Calculated properties

With PET-OMat-S (machine-learned potential), we obtain for TaSi2 in No. 63 a softest optical mode frequency at q = 0 (negative if unstable) of 69.75 cm^-1.

Calculations on Ba2AuCu in No. 160 (uniaxial strain ε = +1.2% along [1-100]) with PBEsol yield an electronic density of states near the Fermi level (within about 0.2 eV) of 0.669 states/eV per atom, a Fermi-surface average of vF of 3.514 10⁵ m/s, an E(ε) − E(0) of 0.571 meV/atom and a uniaxial stress (tension positive) of 0.435 GPa.

With PBEsol, we obtain for ε-Ti2N (uniaxial strain ε = +0.75% along [110]) an electronic density of states near the Fermi level (within about 0.2 eV) of 0.485 states/eV per atom, an E(ε) − E(0) of 0.823 meV/atom and a uniaxial stress (tension positive) of 2.877 GPa.

With HSE06, we obtain for Ge2C3 in No. 12 (remark: doubtful: two programs disagree under PBEsol) a calculated band gap Eg of 1.2 eV.

Calculations on ζ′-Au5Sn (external pressure of 10 GPa) with LDA (VWN) yield an electronic density of states near the Fermi level (within about 0.2 eV) of 0.265 states/eV per atom.

Calculations on h-BN in No. 194 (+4.5% [0001]/[1-100] shear strain) with LDA yield a softest optical mode frequency at q = 0 (negative if unstable) of 52.48 cm^-1.

With PBEsol, we obtain for AgHfZn4 in No. 191 (in the MgHfZn4 lattice) an intrinsic resistivity at 300 K of 21 μΩ-cm.

Calculations on CsNaTe in P4/nmm with optB86b-vdW yield a calculated band gap Eg of 2.0 eV.

Calculations on SrIrZn in No. 74 with MS-B86bl (remark: doubtful: it includes the strain energy of another functional's geometry) yield a ΔEf of -0.1 eV/atom.

With TM, we obtain for rhombohedral BiFeO3 in No. 161 a cell volume per atom of 12 Å3/atom. Experimentally, it has a volume of 12.36 Å³/atom (296 K, diffraction).

Calculations on Ba2CdTe2F2 in P-4m2 with HSE06 yield a ρ of 5.635 g cm⁻³, an average distance from each atom to its closest neighbor of 2.751 Å, a cell parameter a of 4.488 Å, a cell length c of 9.953 Å and a ⟨dNN⟩ (Cd site, 4-fold coordination) of 2.858 Å.

Calculations on TiO2-B with SCAN0 yield a calculated band gap Eg of 5.5 eV. When TiO2 (C2/m) is measured, the band gap is 3.0 eV (TiO2 (B), n-type).